First-principles data

## Bi6MgO12 (bismuth magnesium oxide) (No. 148)
r2SCAN meta-GGA results
calculated band gap: 0.00 eV

## Sc2Rh3Ge5 (Cmc21)
r2SCAN meta-GGA results
calculated band gap: 0.00 eV

## alpha-germanium monosulfide
evGW0 results
calculated band gap: 1.89 eV
expt.: band gap = 1.77 eV (298 K)

## Ag4Hg3Sn2Se9 (silver mercury tin selenide) (No. 1)
HSE06 hybrid DFT results
calculated band gap: 1.00 eV

## Cu2BeSnTe4 (copper beryllium tin telluride) (No. 82)
HSE06 hybrid DFT results
calculated band gap: 0.74 eV

## barium zinc orthosilicate (BaZnSiO4) (No. 173)
HSE06 hybrid DFT results
calculated band gap: 5.52 eV

## ZnBeO2 (I-42d)
evGW0 results
calculated band gap: 5.82 eV

## RaLaMn2O6 (radium lanthanum manganese oxide) (No. 123)
r²SCAN+U results
calculated band gap: 0.00 eV

## indium monoselenide (InSe) (No. 139), start: HSE06
GW (G₀W₀@HSE06) results
calculated band gap: 0.24 eV
expt.: InSe (phase not stated): band gap = 1.2 eV

## Ca2In2S5 (P-3m1)
HSE06 hybrid DFT results
calculated band gap: 1.66 eV

## CuNbO3 (copper niobium oxide) (No. 12)
r²SCANh results
calculated band gap: 2.00 eV
expt.: band gap = 1.89 eV (powder, diffuse reflectance)

## La2Al4O9 (Pbam)
DD-r²SCANH with spin-orbit coupling results
calculated band gap: 6.68 eV

## Pd3Ge2 (Cmcm)
r2SCAN meta-GGA results
calculated band gap: 0.00 eV

## Ba2SiTe4 (No. 11)
G0W0 with spin-orbit coupling results
calculated band gap: 2.30 eV

## MgAl2GeN4 (No. 31)
DD-r²SCANH with spin-orbit coupling results
calculated band gap: 5.76 eV

## orthorhombic dysprosium aluminate
HSE06 hybrid DFT results
remark: 4f levels left out
calculated band gap: 7.45 eV

## strontium nitride iodide (Sr2NI) (No. 166)
HSE06 hybrid DFT results
calculated band gap: 2.84 eV

## TlLuTe2 (thallium lutetium telluride) (No. 166)
DD-r²SCANH with spin-orbit coupling results
calculated band gap: 1.05 eV

## Na3Sn intermetallic (No. 139)
r2SCAN meta-GGA results
calculated band gap: 0.00 eV

## Ca3In2O6 (calcium indium oxide) (No. 26)
r²SCAN+U results
calculated band gap: 2.83 eV

## ScInS3 (I41/amd)
DD-r²SCANH with spin-orbit coupling results
calculated band gap: 2.80 eV

## Ba2IrZn (R3m)
r²SCAN+rVV10 results
calculated band gap: 0.00 eV

## SrLa2Te3 (strontium lanthanum telluride) (No. 12)
r²SCAN+rVV10 results
calculated band gap: 0.00 eV

## Ag2HgSnTeS3 (No. 8)
HSE06 hybrid DFT results
calculated band gap: 0.65 eV